DFT results

[HSE06 hybrid DFT] LiZnPS4 (I-4): theoretical energy band gap = 3.85 eV [experiment: band gap = 3.38 eV (powder, optical gap)]
[HSE06 hybrid DFT] Al4CO4 (Cc): theoretical energy band gap = 4.97 eV
[DD-r2SCANH with spin-orbit coupling] Th3P4-type hafnium(IV) nitride: theoretical energy band gap = 1.84 eV [experiment: band gap = 1.8 eV (cubic (c-Hf3N4))]
[HSE06 hybrid DFT] NaCaAs (F-43m): theoretical energy band gap = 2.36 eV
[r2SCAN+D4] (S2F3)(AsF6) (P1, triclinic): theoretical energy band gap = 3.54 eV
[r2SCAN+rVV10] NbSe2Cl2 (P-1): theoretical energy band gap = 1.17 eV
[r2SCAN+rVV10] PbSn2BrF5 (P4mm, tetragonal): theoretical energy band gap = 2.61 eV
[HSE06 hybrid DFT] BiTeBr (bismuth telluride bromide) (P63mc, hexagonal): theoretical energy band gap = 1.71 eV [experiment: BiTeBr (CdI2 type, P3m1): band gap = 0.6 eV (approximate value)]
[r2SCANh] SrAgSF (P4/nmm, tetragonal): theoretical energy band gap = 2.33 eV
[r2SCAN meta-GGA] KAgCdTe2 (I-4m2, tetragonal): theoretical energy band gap = 1.24 eV
[r2SCAN meta-GGA] NaCo3CrS5 (R-3m, rhombohedral): theoretical energy band gap = 0.30 eV
[HSE06 hybrid DFT] CaMgMo2N4 (P-3m1, trigonal): theoretical energy band gap = 0.83 eV
[r2SCAN+rVV10] CsHg4Cl5 (I4mm, tetragonal): theoretical energy band gap = 1.18 eV
[HSE06 hybrid DFT] double perovskite cesium sodium lanthanum chloride: theoretical energy band gap = 6.52 eV
[HSE06 hybrid DFT] Cs2HgPb (P63/mmc, hexagonal): theoretical energy band gap = 0.00 eV
[r2SCAN+D4] AsI3 (arsenic(III) iodide) (P-1, triclinic): theoretical energy band gap = 2.17 eV [experiment: AsI3 (R-3): band gap = 2.54 eV (single crystal, linear extrapolation to 0 K)]
[HSE06 hybrid DFT] TaMoTcTe6 (P1, triclinic): theoretical energy band gap = 0.87 eV
[HSE06 hybrid DFT] CsHAs2O6 (I-4): theoretical energy band gap = 5.49 eV
[HSE06 hybrid DFT] ordered W0.5Mo0.5O3 (P2/c, monoclinic): theoretical energy band gap = 2.63 eV
[HSE06 hybrid DFT] RbLiO (Pnma, orthorhombic): theoretical energy band gap = 3.96 eV
[r2SCAN0] Mg2BeF6 (P312): theoretical energy band gap = 11.55 eV
[r2SCAN+U+rVV10] MnReI6 (P-31m, trigonal): theoretical energy band gap = 1.22 eV
[HSE06 hybrid DFT] NaTl4O2I (C2/c, monoclinic): theoretical energy band gap = 1.43 eV
[G0W0 with spin-orbit coupling] BaHfSe3 (Pnma, orthorhombic): theoretical energy band gap = 1.37 eV